DFT results

thorium sesquisulfide (Th₂S₃) (Pnma, no. 62) / DFT-LDA / unit-cell parameter a 10.736 Å / lattice constant b 3.885 Å / c-axis length 10.564 Å; vs measured: a = 10.99, b = 3.96, c = 10.85 Å (diffraction, on the paper's own axes)
lithium nitrate (LiNO₃) (R-3c, no. 167) / optB88-vdW / unit-cell parameter a 4.698 Å / c-axis length 14.970 Å; vs measured: a = 4.692, c = 15.206 Å (calcite type (NaNO3 structure), hexagonal cell, 293 K)
Rb₃Ti₃O(PO₄)₃(P₂O₇) (Pca2₁, no. 29) / DFT-LDA / unit-cell parameter a 18.077 Å / lattice constant b 6.258 Å / c-axis length 14.658 Å; vs measured: a = 18.297, b = 6.304, c = 14.794 Å (orthorhombic, single crystal, 296.15 K, single-crystal XRD, on the paper's own axes)
niobium triselenide (NbSe₃) (P2₁/m, no. 11) / AM05 / unit-cell parameter a 10.662 Å / lattice constant b 3.452 Å / c-axis length 15.871 Å / ∠(a, c) 111.66 °
CuSe₃Br (Pmna, no. 53) / r2SCAN+D4 / unit-cell parameter a 14.349 Å / lattice constant b 4.653 Å / c-axis length 7.583 Å; vs measured: a = 14.363, b = 4.488, c = 7.696 Å (diffraction, on the paper's own axes)
monoclinic thallium gallium diselenide (C2/c, no. 15) / PBE+D3 (remark: D3 may have made this false; it relaxed far from the starting structure) / unit-cell parameter a 10.856 Å / lattice constant b 10.835 Å / c-axis length 15.980 Å / ∠(a, c) 103.17 °; vs measured: a = 10.772, b = 10.771, c = 15.636 Å (monoclinic layered, literature crystal structure, on the paper's own axes)
MnSiO3 (P21/c) / r2SCAN+rVV10 / unit-cell parameter a 9.570 Å / lattice constant b 9.176 Å / c-axis length 5.277 Å / ∠(a, c) 103.12 °
clathrate-I Ba₄Au₃Ge₂₀ / DFT (r2SCAN) / unit-cell parameter a 10.838 Å; vs measured: a = 10.797 Å (clathrate type I, 298 K)
Ta₅Ge₃ (I4/mcm, no. 140) / DFT (PBEsol) / unit-cell parameter a 6.599 Å / c-axis length 11.964 Å; vs measured: a = 6.599, c = 12.01 Å (α)
TlTaS₃ (Pnma, no. 62) / r2SCAN+D3 / unit-cell parameter a 9.207 Å / lattice constant b 3.502 Å / c-axis length 14.272 Å; vs measured: a = 9.228, b = 3.503, c = 14.209 Å (diffraction, on the paper's own axes)
Yb₂CdS₄ thiospinel / RPBE / unit-cell parameter a 11.353 Å; vs measured: a = 11.068 Å (spinel)
titanite-type CaSi₂O₅ (C2/c, no. 15) / revPBE+D3 / unit-cell parameter a 6.350 Å / lattice constant b 8.423 Å / c-axis length 6.567 Å / ∠(a, c) 113.05 °; vs measured: a = 6.342 Å (single crystal, single-crystal X-ray diffraction at room pressure, on the paper's own axes)
cubic zirconium tungstate (P2₁3, no. 198) / revPBE+D3 (remark: D3 may have made this false) / unit-cell parameter a 9.255 Å; vs measured: a = 9.159 Å (cubic)
beryllium hexaaluminate (BeAl₆O₁₀) (P2₁/c, no. 14) / BEEF-vdW / unit-cell parameter a 9.025 Å / lattice constant b 13.980 Å / c-axis length 9.659 Å / ∠(a, c) 90.03 °
dithallium tritelluride (Tl₂Te₃) (Cc, no. 9) / RPBE (remark: it relaxed far from the starting structure) / unit-cell parameter a 12.621 Å / lattice constant b 7.136 Å / c-axis length 10.813 Å / ∠(a, c) 120.57 °
D023 hafnium trialuminide / vdW-DF3-opt2 / unit-cell parameter a 3.981 Å / c-axis length 17.119 Å; vs measured: a = 3.989, c = 17.156 Å (ZrAl3 type)
bcc iron (Im-3m, no. 229) / vdW-DF2 / unit-cell parameter a 2.893 Å; vs measured: a = 2.866 Å (bcc, bulk)